First-principles data

Formula  Symmetry  Case  Theory  Remark  Result  lab value
Ga2AlAs3  Imm2  -  PET-MAD-S 1.6+D3(BJ) (machine-learned potential)  -  κ_l,avg (300 K) 35.19 W/(m K); orientation-averaged phonon thermal conductivity at 300 K for isotopically pure material 35.75 W/(m K)  -
magnesite (magnesium carbonate)  -  +0.8% biaxial strain in the (10-10) plane  PET-MAD-S 1.6 (machine-learned potential)  -  κ_l,avg (300 K) 14.80 W/(m K); in-plane (⊥ c) lattice thermal conductivity at 300 K 14.76 W/(m K); lattice thermal conductivity parallel to c (300 K) 14.87 W/(m K); orientation-averaged phonon thermal conductivity at 300 K for isotopically pure material 15.15 W/(m K)  unstrained MgCO3 (magnesite, R-3c): thermal conductivity 5.83 W/(m K) (polycrystal, 298 K, average over crystal orientations), thermal conductivity 5.83 W/(m K)
marcasite-type iron diselenide  -  -  PET-OMat-S+D3(BJ) (machine-learned potential)  -  κ_l,avg (300 K) 33.18 W/(m K); orientation-averaged phonon thermal conductivity at 300 K for isotopically pure material 39.93 W/(m K)  thermal conductivity 7.96 W/(m K) (polycrystal, 99.7% dense, 300 K, less the electrons' part, laser flash)
wurtzite zinc telluride  -  -  PET-OMat-S (machine-learned potential)  -  κ_l,avg (300 K) 12.67 W/(m K); in-plane (⊥ c) lattice thermal conductivity at 300 K 12.52 W/(m K); lattice thermal conductivity parallel to c (300 K) 12.98 W/(m K); orientation-averaged phonon thermal conductivity at 300 K for isotopically pure material 13.06 W/(m K)  ZnTe (F-43m): thermal conductivity 18 W/(m K) (300 K); ZnTe (cubic, F-43m): thermal conductivity 0.18 W/(cm K) (300 K)
NaCl (common salt)  -  at 2 GPa  PBEsol  doubtful  κ_l,avg (300 K) 8.297 W/(m K); orientation-averaged phonon thermal conductivity at 300 K for isotopically pure material 8.481 W/(m K)  NaCl (halite, Fm-3m) at ambient pressure: thermal conductivity 6.5 W/(m K) (298 K)
Zn2SeTe  P-4m2  at 4 GPa  PET-MAD-S 1.6 (machine-learned potential)  -  κ_l,avg (300 K) 18.00 W/(m K); in-plane (⊥ c) lattice thermal conductivity at 300 K 18.42 W/(m K); lattice thermal conductivity parallel to c (300 K) 17.18 W/(m K); orientation-averaged phonon thermal conductivity at 300 K for isotopically pure material 18.96 W/(m K)  -
zinc-blende BeS  F-43m  at 3 GPa  PBEsol  -  κ_l,avg (300 K) 226.6 W/(m K); orientation-averaged phonon thermal conductivity at 300 K for isotopically pure material 259.8 W/(m K)  -
alpha-quartz silicon(IV) oxide  -  -  PET-MAD-S 1.6 (machine-learned potential)  -  κ_l,avg (300 K) 6.390 W/(m K); in-plane (⊥ c) lattice thermal conductivity at 300 K 4.699 W/(m K); lattice thermal conductivity parallel to c (300 K) 9.773 W/(m K); orientation-averaged phonon thermal conductivity at 300 K for isotopically pure material 6.404 W/(m K)  thermal conductivity 8.8 W/(m K) (quartz, soil mineral component), thermal conductivity 6.21 W/(m K) (in the basal plane, 300 K, TPRC recommended value from measurements), thermal conductivity 0.104 W/(cm K), or 10.4 W/(m K) (quartz, single crystal, along c, 300 K, recommended values, high purity)